Compound & Space group & Case & Method & Remark & Result & lab value \\
\hline
BaPd2Zn2 & I4/mmm & (103) surface & RPBE & - & RPBE molecular adsorption energy of O$_2$ -2.31 eV & - \\
Ca$_4$MgAl$_2$Si$_3$O$_{14}$ & P1 & - & DFT-HSE06 & - & computed E$_g$^dir 6.36 eV & - \\
Rb$_2$ZnSnS$_4$ & I-4 & - & DFT-r2SCAN & - & high-frequency dielectric constant ε$_∞$ (r2SCAN) 4.35 & - \\
AgSc16W15N48 & P1 & - & DFT-r2SCAN & - & computed band-gap energy 0.6 eV & - \\
zinc-blende ZnS & F-43m & - & a hybrid's calculation of manganese's light (HSE06 ΔSCF on r2SCAN+U's structure, scaled to measurement) & - & E$_{em}$(Mn²⁺) 2.16 eV & - \\
MoAl$_3$ & Immm & (112) surface plane & DFT-r2SCAN & - & work function Φ 4.5 eV & - \\
Pr$_2$Ti$_2$O$_5$S$_2$ & I4/mmm & - & DFT-r2SCAN & 4f moments left out & magnetization M 0.0 Bohr magnetons per atom & - \\
BaNb2V2O11 & R-3m & - & DFT-r2SCAN & - & calculated density 3.96 g/cm^3; energy relative to competing phases -17 meV atom⁻¹; cohesive energy E$_c$ 6.35 eV/atom & - \\
TlBrF & P4/mbm & - & HSE06+D3 & - & ΔE$_f$ -1.3 eV/atom & - \\
MnP-type PdSi & Pnma & dilute V solute & DFT-r2SCAN & - & solution energy of V on the Pd site -0.46 eV; heat of solution of vanadium on the palladium sublattice at the solubility limit 0.94 eV; ΔV per V-for-Pd substitution -1.6 Å^3; V–vacancy binding energy for V on the Pd site -0.39 eV & - \\
CrB-type scandium monosilicide & Cmcm & - & DFT-r2SCAN & - & ΔE$_f$ -0.9 eV/atom & - \\
HgBiSb & C2/m & - & r2SCAN+rVV10 & - & calculated density 9.72 g/cm^3; energy relative to competing phases 61 meV atom⁻¹; cohesive energy E$_c$ 1.98 eV/atom; electronic density of states at the Fermi level N(E$_F$) 0.22 per eV per atom & - \\
BiSb$_7$Te$_{12}$ & C2/m & Co at an interstitial site (Co$_{i}$) & the study of a defect (r2SCAN+rVV10, against HSE06's band edges) & - & defect formation energy E$_f$ (E$_F$ at midgap, most favorable chemical potentials) 1.59 eV; interstitial E$_f$ at E$_F$ = E$_g$/2 (elemental chemical potential) 1.25 eV & - \\
Ag$_8$HfGe$_3$Se$_4$S$_8$ & Cm & - & r2SCANh & - & computed fundamental gap including spin–orbit effects 1.53 eV; calculated density 5.30 g/cm^3; energy relative to competing phases 59 meV atom⁻¹ & - \\
V$_4$Ge$_2$C & Pmma & (100) surface plane & RPBE & - & H adsorption energy (RPBE) -0.35 eV & - \\
Nb$_4$W$_2$Mo$_3$ & I4/mmm & slab: large & DFT-r2SCAN & +0.76 eV on another face & r2SCAN-calculated carbon adsorption energy ΔE_C 0.40 eV & - \\
Re$_2$Co$_{21}$B$_6$ & Fm-3m & - & DFT-r2SCAN & - & mean atomic volume 10 A^3/atom & volume 10.02 Å³/atom (diffraction) \\
SrGeSe$_2$ & P2$_1$/c & - & an optimally tuned hybrid (PBE-based) & - & short-range HFX fraction α$_{SR}$ (tuned) 36.9 %; Wannier function spread (tuning orbital) 2.43 Å² & - \\
Zn$_{16}$SbSe$_{15}$ & Cm & (041) surface plane & DFT-PBEsol & - & specific surface energy 0.4 J m-2 & - \\
CuGa$_2$Te$_4$ & I-42m & (112) surface plane & DFT-r2SCAN & - & specific surface energy 0.3 J m-2 & - \\
Ni$_3$Rh$_2$ & Immm & (110) surface plane & DFT-r2SCAN & - & r2SCAN-calculated hydrogen adsorption energy ΔE_H -0.57 eV; r2SCAN-calculated sulfur adsorption energy ΔE_S -1.992 eV; hydrogen adsorption energy minus sulfur adsorption energy with the r2SCAN meta-GGA functional 1.43 eV & - \\
Nb$_2$C (diniobium carbide) & Fd-3m & - & DFT-r2SCAN & - & calculated density 7.73 g/cm^3; energy relative to competing phases 129 meV atom⁻¹; cohesive energy E$_c$ 7.29 eV/atom; electronic density of states at the Fermi level N(E$_F$) 0.97 per eV per atom & Nb2C (hexagonal, P63/mmc): cohesive energy 8.1 eV per atom (atomization energy from thermochemical data at 298 K); Nb2C (phase not stated): density 7.83 g/cm³ \\
double perovskite Cs$_2$AgAlBr$_6$ & - & - & HSEsol & - & ΔE$_f$ -1.4 eV/atom & - \\
Ca$_2$Ir$_2$Ga & Immm & (001) surface plane & DFT-r2SCAN & - & work function Φ 2.1 eV & - \\